DFT results

compound	symmetry	measured	functional	result
Mo₁₅Se₁₉	#176	Mo15Se19 (R-3c): volume = 22.53 Å³/atom (diffraction)	r2SCAN	atomic volume 23.3 Å^3/atom
La₂Mn₃Cu₉As₇	#174	-	r2SCAN	modulus of rigidity 46 GPa; Young's modulus E 120 GPa